zabuyelite (CLi2O3) by hybrid DFT (HSE06) -> computed band gap 7.28 eV; vs measured: optical gap 7.5 eV (roughly, between 7.1 and 7.6 eV by the onset's assumed shape, at 295 K, by reflection electron energy loss spectroscopy)
tetragonal CuLaOS (space group #129), gap: HSE06, wavelength: 589, thickness: 500 by an independent-particle absorption spectrum (r2SCAN, shifted to HSE06's gap) -> V_d 13.5